First-principles data

1. alpha-quartz SiO2, uniaxial strain ε = +3% along [1-100]: GGA-PBEsol (remark: without LO-TO splitting) ω_max(Γ) 1147 cm⁻¹ [experimental value: unstrained SiO2 (P3221): highest zone-centre phonon = 1157 cm⁻¹ (1.5 K, infrared reflectivity fit)]
2. ordered Sn0.5Ge0.5O [P4/nmm, No. 129]: rev-vdW-DF2 (remark: without LO-TO splitting) ω_max(Γ) 523 cm⁻¹
3. ordered In0.5Ga0.5Se [I222, No. 23]: PET-OMAD-S (machine-learned potential) (remark: without LO-TO splitting) ω_max(Γ) 248 cm⁻¹
4. SbVC2, sheet: GGA-PBE (remark: without LO-TO splitting) ω_max(Γ) 719 cm⁻¹
5. In3GaSe2S2 [P3m1, No. 156], (0001) biaxial strain, ε = -2%: r2SCAN+rVV10 (remark: without LO-TO splitting) ω_max(Γ) 306 cm⁻¹
6. MnCoB2 [P21/m, No. 11]: SevenNet-l3i5 (machine-learned potential) (remark: without LO-TO splitting) ω_max(Γ) 779 cm⁻¹
7. Ga4TeSe2S [P3m1], -4.5% biaxial strain in the (0001) plane: PBE+D3(BJ) (remark: without LO-TO splitting) ω_max(Γ) 348 cm⁻¹
8. InGa2PAs2 [P3m1, No. 156], uniaxial strain ε = +2% along [11-20]: PET-OMat-S (machine-learned potential) (remark: without LO-TO splitting) ω_max(Γ) 311 cm⁻¹
9. ordered WSe1.5S0.5, 2D slab: Stillinger-Weber (force field) (remark: without LO-TO splitting) ω_max(Γ) 456 cm⁻¹
10. Li2TaOF5 [P31, No. 144]: SevenNet-l3i5+D3(BJ) (machine-learned potential) (remark: without LO-TO splitting) ω_max(Γ) 903 cm⁻¹
11. Ti2AgIn [P4mm]: DFT-LDA (remark: without LO-TO splitting) ω_max(Γ) 270 cm⁻¹
12. K2CdSe2O6 [R-3m, No. 166]: DFT-LDA (remark: without LO-TO splitting) ω_max(Γ) 816 cm⁻¹